Calculated properties

ZrPtSSe3 (space group Pm) / DFT-LDA (remark: doubtful: it includes the strain energy of another functional's geometry) / heat of formation: -0.85 eV/atom
CsSrBi (space group P4/nmm) / PET-OMat-S (machine-learned potential) / G_VRH: 6.38 GPa / aggregate Young's modulus Y (VRH): 16.41 GPa / elastic constant C11: 24.82 GPa / elastic constant C12: 4.36 GPa / elastic constant C13: 8.78 GPa / elastic constant C33: 21.26 GPa
CuBi3O6 (space group P2/m) / PBEsol+U (remark: doubtful) / direction-averaged hole mass mh (harmonic mean): 2.094 mₑ
Li2ScInS4 (space group P2221) / DFT (PBEsol) (remark: doubtful) / direction-averaged hole mass mh (harmonic mean): 1.333 mₑ
Ba6Zn2HgIn3 (space group Immm) / DFT (r2SCAN) / atomic volume: 37.0 Å3/atom
Ti3Ru5 (space group P4/mmm) / vdW-DF-cx (remark: doubtful: it includes the strain energy of another functional's geometry) / heat of formation: -0.34 eV/atom
Ta4Co5 (space group I4/mmm) / EAM (force field) / lowest optical phonon frequency at Γ (imaginary shown as negative): 102.8 cm-1
Ag2VPO6 (space group C2/m) / DFT (PBEsol) / atomic volume: 12.2 Å3/atom; vs measured: volume 12.33 Å³/atom (diffraction)
C28H24N2O4S4 (space group P-1) / PET-MAD-S 1.6+D3(BJ) (machine-learned potential) / lowest optical phonon frequency at Γ (imaginary shown as negative): 34.59 cm-1
Au7Ag (space group Fm-3m) / DFT (PBEsol) / atomic volume: 17.0 Å3/atom
Nb11Ru (space group Immm), -3% axial strain in the [010] direction / DFT (r2SCAN) / computed E_gap: 0.00 eV
Cs2ScI5 (space group P4/mmm), -1.5% uniaxial strain along [001] / MS-PBEl / atomic volume: 55.8 Å3/atom
Tl2SeCl4Br2 (space group I4/mmm), (001) biaxial strain, ε = +3% / DFT (r2SCAN) / total energy per atom referenced to zero strain: 3.372 meV/atom / half-trace of the in-plane stress tensor (compression negative): 0.634 GPa
Pb2O3 (space group R-3) / r²SCANh / computed E_gap: 2.08 eV
MgGeO3 (space group P21/m), at 1 GPa / OFR2 / electron effective mass: 0.37 mₑ
Ag5PdAl (space group P1), at 12 GPa / DFT (r2SCAN) / maximum first-shell bond length around palladium: 2.902 angstrom / relative change in volume ΔV/V0: -7.904 %
LiEuGe2 (space group Pnma) / PBE+U / cell parameter a: 8.145 angstrom / cell length b: 4.009 angstrom / lattice parameter c: 11.07 angstrom; vs measured: a = 8.073 Å (single crystal, 200 K, single-crystal X-ray diffraction, on the paper's own axes)
In3PAs2 (space group Imm2), (001) biaxial strain, ε = +0.8% / PET-OMAD-S+D3(BJ) (machine-learned potential) / total energy per atom referenced to zero strain: 0.780 meV/atom / half-trace of the in-plane stress tensor (compression negative): 0.585 GPa
CaAuZn2Ga (space group I4mm) / hybrid DFT (HSE06) / atomic volume: 20.1 Å3/atom
C22H24Se4 (space group P-1), on the lattice of C22H24S4 / HSE06+D3(BJ) / computed E_gap: 2.14 eV
γ-glycine (C2H5NO2), at 2 GPa / r²SCAN+D4 / computed E_gap: 5.50 eV; vs measured: C2H5NO2 (P31) at ambient pressure: optical gap 4.86 eV (UV-vis transmission)
C9H7N5 (space group P-1), at 3 GPa / r²SCAN+D3(BJ)-ATM (remark: doubtful) / direction-averaged hole mass mh (harmonic mean): 2.910 mₑ
Na3P (space group Pm-3m) / MACE-MPA-0 (machine-learned potential) / atomic volume: 41.0 Å3/atom; vs measured: Na3P (P63/mmc): volume 23.32 Å³/atom (165 K, diffraction)
Y2Ni3MnGe4 (space group P-4m2) / MACE-MPA-0 (machine-learned potential) / atomic volume: 16.6 Å3/atom
iron selenide (FeSe) (space group P63/mmc) / DFT (PBEsol) / net magnetization: 0.93 μB per atom
ZrRuSi (space group P-62m), +2.4% [1-100]/[0001] shear strain / DFT (PBEsol) / DOS within ~0.2 eV of EF: 0.464 states/eV per atom / total energy per atom referenced to zero strain: 3.598 meV/atom / shear stress τ: 3.082 GPa
TiTaO4 (space group P21212) / DFT (PBEsol) / atomic volume: 11.0 Å3/atom
MoGa6 (space group Fm-3m) / DFT (r2SCAN) / heat of formation: 0.09 eV/atom
rock-salt CaO (space group Fm-3m), +1.2% uniaxial strain along [110] / r²SCAN+rVV10 / atomic volume: 13.9 Å3/atom; vs measured: unstrained CaO (Fm-3m): volume 13.94 Å³/atom (298 K, diffraction)
Pb5GeO8 (space group P-1), using the SnPb5O8 cell parameters / LAK / median energy of optical excitations: 5.509 eV
calcium zirconate (CaZrO3) (space group P4/mbm) / DFT-LDA / electron effective mass: 0.53 mₑ
Ti2InN MAX phase, -1.6% axial strain in the [1-100] direction / DFT (r2SCAN) / DOS within ~0.2 eV of EF: 0.496 states/eV per atom / total energy per atom referenced to zero strain: 2.739 meV/atom / σ (uniaxial, tension positive): -3.942 GPa